First-principles data

| compound | symmetry | measured | theory | result |
|---|---|---|---|---|
| ZnGeN2 | Pmc21 | ZnGeN2 (Pna21): band gap = 3.2 eV, band gap = 3.2 eV (powder, diffuse reflectance at room temperature) | HSE06 | calculated direct band gap 2.69 eV; calculated E_g (with SOC) 2.69 eV |
| PdPo7O16 | C2 | - | HSE06 | calculated direct band gap 2.35 eV |
| Ca3La7Ce3N13 | Cm | - | HSE06 | calculated direct band gap 1.49 eV |
| CrSiS3 | R-3 | - | HSE06 | calculated direct band gap 2.52 eV |
| InSbS3 | R3m | - | HSE06 | calculated direct band gap 1.37 eV |
| chalcopyrite ZnGeSb2 | - | - | r²SCANh | calculated direct band gap 0.60 eV; mass per unit volume 5.60 g cm⁻³; energy relative to competing phases 18 meV/atom |
| CsTlBa2V2O8 | P21 | - | HSE06 | calculated direct band gap 5.14 eV; calculated E_g (with SOC) 4.86 eV |
| α-quartz germania | - | band gap = 6.6 eV (hexagonal, quartz type), density = 4.25 g/cm³ (hexagonal, 298 K) | HSE06 | calculated direct band gap 5.58 eV; calculated E_g (with SOC) 5.48 eV; mass per unit volume 4.11 g cm⁻³; energy relative to competing phases 11 meV/atom |
| CaCdSeS | R3m | - | HSE06+D3 | calculated direct band gap 3.28 eV; mass per unit volume 4.97 g cm⁻³; energy relative to competing phases 75 meV/atom |
| CaGd2BeAl2Si2O12 | I4_1/acd | - | HSE06 | calculated direct band gap 5.35 eV; calculated E_g (with SOC) 5.31 eV |
| silicon disulfide | I4_1/acd | - | HSE06 | calculated direct band gap 3.50 eV |
| ThMgAsN | R-3m | - | HSE06 | calculated direct band gap 0.83 eV |
| C7H12 | P-1 | - | HSE06+D3 | calculated direct band gap 4.47 eV; mass per unit volume 1.08 g cm⁻³; energy relative to competing phases 77 meV/atom |
| TaRuOsIn | F-43m | - | HSE06 | calculated direct band gap 0.73 eV |
| Ag2BeGeS4 | I-4 | - | HSE06 | calculated direct band gap 2.70 eV; mass per unit volume 4.45 g cm⁻³; energy relative to competing phases -2 meV/atom |
| CsAu | Fm-3m | - | r2SCAN | calculated direct band gap 2.35 eV |